compound, space group, observed, functional, atomic volume [A^3/atom]
Sc3CSb, Cmmm, -, DFT-r2SCAN, 19
Nb4Mo5, P-3m1, -, DFT-r2SCAN, 17
Tm(SO4)(OH), P2_1/c, "volume = 10.72 Å³/atom (100 K, diffraction)", DFT-r2SCAN, 11
Cr2B, Fddd, Cr2B (I4/mcm): volume = 9.67 Å³/atom (diffraction), DFT-r2SCAN, 9
Mn2Fe, I4/mmm, -, DFT-r2SCAN, 13
MnAl2Br2Cl6, C2/m, -, r²SCAN+U+rVV10, 28
HfMnGa2, P4/mmm, -, DFT-r2SCAN, 16
C10H6N2O6Re2, P21/m, -, r²SCAN+rVV10, 13
MgCo6Zn6, Immm, -, DFT-r2SCAN, 13
Fe2Ni, Immm, -, DFT-r2SCAN, 12
K3Y2BiO6, C2/m, -, DFT-r2SCAN, 16
Fe2TiGe, P4/mmm, -, DFT-r2SCAN, 14
MnRhPdAl, I-4m2, -, DFT-r2SCAN, 14
Pb2Tb2O7, Fd-3m, -, DFT-r2SCAN, 14
LiCdInF6, P42nm, -, DFT-r2SCAN, 13
K3CeDy3Se8, R-3m, -, r²SCAN+rVV10, 30
NbNi2Al3, P4/mmm, -, DFT-r2SCAN, 13
Ca3In2Sn4, C2/m, -, DFT-r2SCAN, 29
NpP2O6F2, C2/m, -, r²SCAN+rVV10, 14
Sc10RuAl3, P63/mmc, -, DFT-r2SCAN, 22
Ba(BrO3)2, Fdd2, Ba(BrO3)2 (C2/c): volume = 17.99 Å³/atom (diffraction), DFT-r2SCAN, 18
Ti4Nb3Bi, P4/mmm, -, DFT-r2SCAN, 18
Cs2Zn3NpF12, R-3m, -, DFT-r2SCAN, 17
Cs3RbAu2P2, Pm, -, r²SCAN+rVV10, 33
Li4Sn3O8, R-3m, -, DFT-r2SCAN, 11
Cr2Ni13, P-1, -, DFT-r2SCAN, 11
Rb2AmP4O12, I-4, -, DFT-r2SCAN, 16
VCrGa, P3m1, -, DFT-r2SCAN, 14
Pa3Hg, P4/mmm, -, DFT-r2SCAN, 24
Na2AgUCl8, P2/m, -, r²SCAN+U, 28
Y5Si2Bi2, Cmce, -, r²SCAN+rVV10, 27
Zr4MnBi2, I4/mcm, -, DFT-r2SCAN, 24